Computed values

A N-on-O substitution (site 5 of 5) in Cs$_{2}$Bi$_{2}$O$_{5}$ (space group P1, No. 1) (x_N = 20%) was studied in MS0 (remark: doubtful), where its total magnetic moment per cell equals 0.280 Bohr magnetons and its largest atomic spin magnetic moment equals 0.107 Bohr magnetons.

the Ti$_{2}$GeO$_{6}$ (010) surface (space group C2/c, No. 15) (slab thickness = 12.3 Å) was studied in DFT-HSE06, where its calculated lowest direct bandgap equals 4.789 eV.

Within rMS-RPBEl, the Mg$_{4}$Co (001) surface (space group C2/c, No. 15) (slab thickness = 11.7 Å) (remark: doubtful: it includes the strain energy of another functional's geometry) is found to have a γ$_{surf}$ of 0.89 J m-2.

Within PET-OMAD-S (machine-learned potential), TiCuB (space group Cmcm, No. 63) is found to have a volume per atom of 10.6 A^3/atom.

A neutral missing Pu atom in L12 PuAl$_{3}$ (32-site supercell) was studied in DFT-PBEsol, where its density of states within about 0.4 eV of the Fermi energy equals 1.020 states/eV per atom, its spin polarization near the Fermi level equals -6.92 %, its total magnetic moment per cell equals 3.958 Bohr magnetons and its largest atomic spin magnetic moment equals 4.898 Bohr magnetons.

Ti4NiGaN2 (space group P-6m2) was studied in PET-OMat-S (machine-learned potential), where its bulk modulus B$_{0}$ equals 161 GPa.

RaF2 (space group Fm-3m) was studied in DFT-HSE06, where its bulk modulus B$_{0}$ equals 52 GPa.

Within r2SCAN+SOC, the (110) surface of SrSn4 (space group Cmcm) (13.7 Å film) is found to have a calculated VBM–CBM gap of 0.00 eV. Experimentally, bulk SrSn4 (Cmcm) has a band gap of 0 eV (a metal, no gap).